{"formula": "hexagonal Ba-Pt-Au compound BaPtAu3", "sg": "P63/mmc", "xc": "r2SCAN meta-GGA", "remark": "metallic, and in good metals electrons carry most of the heat", "bulk modulus divided by modulus of rigidity": 4.81, "longitudinal sound velocity [km s⁻¹]": 3.00, "transverse acoustic velocity [km s⁻¹]": 1.21, "Debye-averaged speed of sound [km s⁻¹]": 1.37, "Debye temperature [K]": 143, "minimum lattice thermal conductivity [W m-1 K-1]": 0.37}
{"formula": "monoclinic Ta4BSe5", "sg": "C2/m", "xc": "r2SCAN meta-GGA", "remark": "metallic, and in good metals electrons carry most of the heat", "bulk modulus divided by modulus of rigidity": 1.40, "longitudinal sound velocity [km s⁻¹]": 3.96, "transverse acoustic velocity [km s⁻¹]": 2.40, "Debye-averaged speed of sound [km s⁻¹]": 2.65, "Debye temperature [K]": 293, "minimum lattice thermal conductivity [W m-1 K-1]": 0.67}
{"formula": "Ca2MgPt4Al3", "sg": "P-4m2", "xc": "r2SCAN meta-GGA", "remark": "metallic, and in good metals electrons carry most of the heat", "bulk modulus divided by modulus of rigidity": 3.60, "longitudinal sound velocity [km s⁻¹]": 4.17, "transverse acoustic velocity [km s⁻¹]": 1.87, "Debye-averaged speed of sound [km s⁻¹]": 2.11, "Debye temperature [K]": 237, "minimum lattice thermal conductivity [W m-1 K-1]": 0.62}
{"formula": "Dy3CuSiS7", "sg": "P63", "xc": "r2SCAN meta-GGA", "bulk modulus divided by modulus of rigidity": 1.94, "longitudinal sound velocity [km s⁻¹]": 4.79, "transverse acoustic velocity [km s⁻¹]": 2.65, "Debye-averaged speed of sound [km s⁻¹]": 2.95, "Debye temperature [K]": 324, "minimum lattice thermal conductivity [W m-1 K-1]": 0.76}
{"formula": "monoclinic Bi3AuO6 (bismuth gold oxide)", "sg": "P2/m", "xc": "r2SCAN meta-GGA", "bulk modulus divided by modulus of rigidity": 2.88, "longitudinal sound velocity [km s⁻¹]": 3.63, "transverse acoustic velocity [km s⁻¹]": 1.77, "Debye-averaged speed of sound [km s⁻¹]": 1.99, "Debye temperature [K]": 238, "minimum lattice thermal conductivity [W m-1 K-1]": 0.64}
{"formula": "rhombohedral Ba-Rh-Zn compound Ba2RhZn", "sg": "R3m", "xc": "r2SCAN+rVV10", "remark": "metallic, and in good metals electrons carry most of the heat", "bulk modulus divided by modulus of rigidity": 3.53, "longitudinal sound velocity [km s⁻¹]": 2.26, "transverse acoustic velocity [km s⁻¹]": 1.03, "Debye-averaged speed of sound [km s⁻¹]": 1.16, "Debye temperature [K]": 105, "minimum lattice thermal conductivity [W m-1 K-1]": 0.22}
{"formula": "orthorhombic Ca3Al2As4 (calcium aluminum arsenide)", "sg": "Pnnm", "xc": "r2SCAN meta-GGA", "bulk modulus divided by modulus of rigidity": 1.50, "longitudinal sound velocity [km s⁻¹]": 5.15, "transverse acoustic velocity [km s⁻¹]": 3.06, "Debye-averaged speed of sound [km s⁻¹]": 3.39, "Debye temperature [K]": 349, "minimum lattice thermal conductivity [W m-1 K-1]": 0.75}
{"formula": "BaLa4Au5", "sg": "P4/mmm", "xc": "r2SCAN meta-GGA", "remark": "metallic, and in good metals electrons carry most of the heat", "bulk modulus divided by modulus of rigidity": 3.20, "longitudinal sound velocity [km s⁻¹]": 2.98, "transverse acoustic velocity [km s⁻¹]": 1.40, "Debye-averaged speed of sound [km s⁻¹]": 1.57, "Debye temperature [K]": 155, "minimum lattice thermal conductivity [W m-1 K-1]": 0.35}
{"formula": "SrMg3Au2", "sg": "P6/mmm", "xc": "r2SCAN meta-GGA", "remark": "metallic, and in good metals electrons carry most of the heat", "bulk modulus divided by modulus of rigidity": 2.37, "longitudinal sound velocity [km s⁻¹]": 3.62, "transverse acoustic velocity [km s⁻¹]": 1.88, "Debye-averaged speed of sound [km s⁻¹]": 2.11, "Debye temperature [K]": 220, "minimum lattice thermal conductivity [W m-1 K-1]": 0.51}
{"formula": "AuPS2", "sg": "Cm", "xc": "r2SCAN+rVV10", "bulk modulus divided by modulus of rigidity": 1.72, "longitudinal sound velocity [km s⁻¹]": 3.40, "transverse acoustic velocity [km s⁻¹]": 1.94, "Debye-averaged speed of sound [km s⁻¹]": 2.16, "Debye temperature [K]": 231, "minimum lattice thermal conductivity [W m-1 K-1]": 0.52}
{"formula": "monoclinic SrNb4O8 (strontium niobium oxide)", "sg": "Cm", "xc": "r2SCAN meta-GGA", "remark": "metallic, and in good metals electrons carry most of the heat", "bulk modulus divided by modulus of rigidity": 1.71, "longitudinal sound velocity [km s⁻¹]": 7.09, "transverse acoustic velocity [km s⁻¹]": 4.06, "Debye-averaged speed of sound [km s⁻¹]": 4.52, "Debye temperature [K]": 577, "minimum lattice thermal conductivity [W m-1 K-1]": 1.6}
{"formula": "orthorhombic Ca2SnSe4 (calcium tin selenide)", "sg": "Cmmm", "xc": "r2SCAN+rVV10", "bulk modulus divided by modulus of rigidity": 1.55, "longitudinal sound velocity [km s⁻¹]": 4.13, "transverse acoustic velocity [km s⁻¹]": 2.43, "Debye-averaged speed of sound [km s⁻¹]": 2.70, "Debye temperature [K]": 264, "minimum lattice thermal conductivity [W m-1 K-1]": 0.54}
{"formula": "tetragonal Ti5TaSb2 (titanium tantalum antimonide)", "sg": "P-4m2", "xc": "r2SCAN meta-GGA", "remark": "metallic, and in good metals electrons carry most of the heat", "bulk modulus divided by modulus of rigidity": 2.12, "longitudinal sound velocity [km s⁻¹]": 5.26, "transverse acoustic velocity [km s⁻¹]": 2.83, "Debye-averaged speed of sound [km s⁻¹]": 3.16, "Debye temperature [K]": 360, "minimum lattice thermal conductivity [W m-1 K-1]": 0.89}
{"formula": "monoclinic V-Ga-Al compound V3GaAl", "sg": "C2/m", "xc": "r2SCAN meta-GGA", "remark": "metallic, and in good metals electrons carry most of the heat", "bulk modulus divided by modulus of rigidity": 1.49, "longitudinal sound velocity [km s⁻¹]": 6.24, "transverse acoustic velocity [km s⁻¹]": 3.71, "Debye-averaged speed of sound [km s⁻¹]": 4.11, "Debye temperature [K]": 503, "minimum lattice thermal conductivity [W m-1 K-1]": 1.3}
{"formula": "monoclinic C2H6O6Zn", "sg": "P21/c", "xc": "r2SCAN+rVV10", "bulk modulus divided by modulus of rigidity": 2.38, "longitudinal sound velocity [km s⁻¹]": 4.61, "transverse acoustic velocity [km s⁻¹]": 2.39, "Debye-averaged speed of sound [km s⁻¹]": 2.68, "Debye temperature [K]": 381, "minimum lattice thermal conductivity [W m-1 K-1]": 1.2}
{"formula": "rhombohedral Hf-Ta-Fe compound HfTa2Fe9", "sg": "R-3m", "xc": "r2SCAN meta-GGA", "remark": "metallic, and in good metals electrons carry most of the heat", "bulk modulus divided by modulus of rigidity": 1.78, "longitudinal sound velocity [km s⁻¹]": 5.44, "transverse acoustic velocity [km s⁻¹]": 3.08, "Debye-averaged speed of sound [km s⁻¹]": 3.43, "Debye temperature [K]": 429, "minimum lattice thermal conductivity [W m-1 K-1]": 1.1}
{"formula": "tetragonal Y-Sc-Zn compound Y4ScZn5", "sg": "P4/mmm", "xc": "r2SCAN meta-GGA", "remark": "metallic, and in good metals electrons carry most of the heat", "bulk modulus divided by modulus of rigidity": 1.71, "longitudinal sound velocity [km s⁻¹]": 4.69, "transverse acoustic velocity [km s⁻¹]": 2.69, "Debye-averaged speed of sound [km s⁻¹]": 2.99, "Debye temperature [K]": 318, "minimum lattice thermal conductivity [W m-1 K-1]": 0.72}
{"formula": "orthorhombic BaYCuS3 (barium yttrium copper sulfide)", "sg": "Cmcm", "xc": "r2SCAN meta-GGA", "bulk modulus divided by modulus of rigidity": 1.89, "longitudinal sound velocity [km s⁻¹]": 4.65, "transverse acoustic velocity [km s⁻¹]": 2.59, "Debye-averaged speed of sound [km s⁻¹]": 2.88, "Debye temperature [K]": 301, "minimum lattice thermal conductivity [W m-1 K-1]": 0.67}
{"formula": "orthorhombic Sc2PtSb (scandium platinum antimonide)", "sg": "Amm2", "xc": "r2SCAN meta-GGA", "remark": "metallic, and in good metals electrons carry most of the heat", "bulk modulus divided by modulus of rigidity": 2.12, "longitudinal sound velocity [km s⁻¹]": 4.56, "transverse acoustic velocity [km s⁻¹]": 2.46, "Debye-averaged speed of sound [km s⁻¹]": 2.74, "Debye temperature [K]": 295, "minimum lattice thermal conductivity [W m-1 K-1]": 0.69}
{"formula": "CeCrB4", "sg": "Pbam", "xc": "r2SCAN meta-GGA", "remark": "metallic, and in good metals electrons carry most of the heat", "bulk modulus divided by modulus of rigidity": 1.01, "longitudinal sound velocity [km s⁻¹]": 8.51, "transverse acoustic velocity [km s⁻¹]": 5.56, "Debye-averaged speed of sound [km s⁻¹]": 6.09, "Debye temperature [K]": 835, "minimum lattice thermal conductivity [W m-1 K-1]": 2.3}
{"formula": "triclinic magnesium metatitanate (MgTiO3)", "sg": "P-1", "xc": "r2SCAN meta-GGA", "bulk modulus divided by modulus of rigidity": 2.24, "longitudinal sound velocity [km s⁻¹]": 6.52, "transverse acoustic velocity [km s⁻¹]": 3.45, "Debye-averaged speed of sound [km s⁻¹]": 3.86, "Debye temperature [K]": 474, "minimum lattice thermal conductivity [W m-1 K-1]": 1.3, "measured": "MgTiO3 (R-3): Debye temperature 687 K (from elastic constants, from the density and sound velocities measured by Liebermann); MgTiO3 (ilmenite structure, R-3): longitudinal speed of sound 8.38 km/s (polycrystal), transverse speed of sound 4.49 km/s (polycrystal)"}
{"formula": "monoclinic MnTiS4 (manganese titanium sulfide)", "sg": "P2/m", "xc": "r2SCAN+rVV10", "bulk modulus divided by modulus of rigidity": 1.43, "longitudinal sound velocity [km s⁻¹]": 4.69, "transverse acoustic velocity [km s⁻¹]": 2.82, "Debye-averaged speed of sound [km s⁻¹]": 3.12, "Debye temperature [K]": 349, "minimum lattice thermal conductivity [W m-1 K-1]": 0.81}
{"formula": "tetragonal LiTlBr4 (lithium thallium bromide)", "sg": "I-4", "xc": "r2SCAN+rVV10", "bulk modulus divided by modulus of rigidity": 2.18, "longitudinal sound velocity [km s⁻¹]": 2.01, "transverse acoustic velocity [km s⁻¹]": 1.07, "Debye-averaged speed of sound [km s⁻¹]": 1.19, "Debye temperature [K]": 113, "minimum lattice thermal conductivity [W m-1 K-1]": 0.23}
{"formula": "monoclinic Ba2ScCl7 (barium scandium chloride)", "sg": "P21", "xc": "r2SCAN+rVV10", "bulk modulus divided by modulus of rigidity": 2.73, "longitudinal sound velocity [km s⁻¹]": 3.51, "transverse acoustic velocity [km s⁻¹]": 1.74, "Debye-averaged speed of sound [km s⁻¹]": 1.95, "Debye temperature [K]": 193, "minimum lattice thermal conductivity [W m-1 K-1]": 0.43}
{"formula": "La3ScSn12", "sg": "P4/mmm", "xc": "r2SCAN meta-GGA", "remark": "metallic, and in good metals electrons carry most of the heat", "bulk modulus divided by modulus of rigidity": 2.62, "longitudinal sound velocity [km s⁻¹]": 3.53, "transverse acoustic velocity [km s⁻¹]": 1.78, "Debye-averaged speed of sound [km s⁻¹]": 1.99, "Debye temperature [K]": 198, "minimum lattice thermal conductivity [W m-1 K-1]": 0.44}
{"formula": "triclinic ZnRbBP2O8", "sg": "P-1", "xc": "r2SCAN meta-GGA", "bulk modulus divided by modulus of rigidity": 1.88, "longitudinal sound velocity [km s⁻¹]": 4.26, "transverse acoustic velocity [km s⁻¹]": 2.38, "Debye-averaged speed of sound [km s⁻¹]": 2.64, "Debye temperature [K]": 330, "minimum lattice thermal conductivity [W m-1 K-1]": 0.88}
{"formula": "C21H15BiO6", "sg": "R3", "xc": "r2SCAN+rVV10", "bulk modulus divided by modulus of rigidity": 2.22, "longitudinal sound velocity [km s⁻¹]": 3.34, "transverse acoustic velocity [km s⁻¹]": 1.77, "Debye-averaged speed of sound [km s⁻¹]": 1.98, "Debye temperature [K]": 275, "minimum lattice thermal conductivity [W m-1 K-1]": 0.84}
{"formula": "rhombohedral Pd6Ba2SiSb", "sg": "R-3m", "xc": "r2SCAN meta-GGA", "remark": "metallic, and in good metals electrons carry most of the heat", "bulk modulus divided by modulus of rigidity": 5.94, "longitudinal sound velocity [km s⁻¹]": 3.66, "transverse acoustic velocity [km s⁻¹]": 1.36, "Debye-averaged speed of sound [km s⁻¹]": 1.54, "Debye temperature [K]": 162, "minimum lattice thermal conductivity [W m-1 K-1]": 0.44}
{"formula": "rhombohedral Zn3Al2Te6 (zinc aluminum telluride)", "sg": "R3", "xc": "r2SCAN+rVV10", "bulk modulus divided by modulus of rigidity": 1.79, "longitudinal sound velocity [km s⁻¹]": 3.63, "transverse acoustic velocity [km s⁻¹]": 2.06, "Debye-averaged speed of sound [km s⁻¹]": 2.29, "Debye temperature [K]": 220, "minimum lattice thermal conductivity [W m-1 K-1]": 0.45}
{"formula": "monoclinic C5H8N2", "sg": "P21/c", "xc": "r2SCAN+rVV10", "bulk modulus divided by modulus of rigidity": 2.15, "longitudinal sound velocity [km s⁻¹]": 3.87, "transverse acoustic velocity [km s⁻¹]": 2.08, "Debye-averaged speed of sound [km s⁻¹]": 2.32, "Debye temperature [K]": 337, "minimum lattice thermal conductivity [W m-1 K-1]": 1.1}
{"formula": "monoclinic BiCsGeS4", "sg": "P21/c", "xc": "r2SCAN+rVV10", "bulk modulus divided by modulus of rigidity": 1.58, "longitudinal sound velocity [km s⁻¹]": 2.90, "transverse acoustic velocity [km s⁻¹]": 1.70, "Debye-averaged speed of sound [km s⁻¹]": 1.89, "Debye temperature [K]": 184, "minimum lattice thermal conductivity [W m-1 K-1]": 0.38}
{"formula": "monoclinic Ba5SnTe6 (barium tin telluride)", "sg": "C2/m", "xc": "r2SCAN+rVV10", "bulk modulus divided by modulus of rigidity": 1.80, "longitudinal sound velocity [km s⁻¹]": 3.34, "transverse acoustic velocity [km s⁻¹]": 1.89, "Debye-averaged speed of sound [km s⁻¹]": 2.10, "Debye temperature [K]": 181, "minimum lattice thermal conductivity [W m-1 K-1]": 0.33}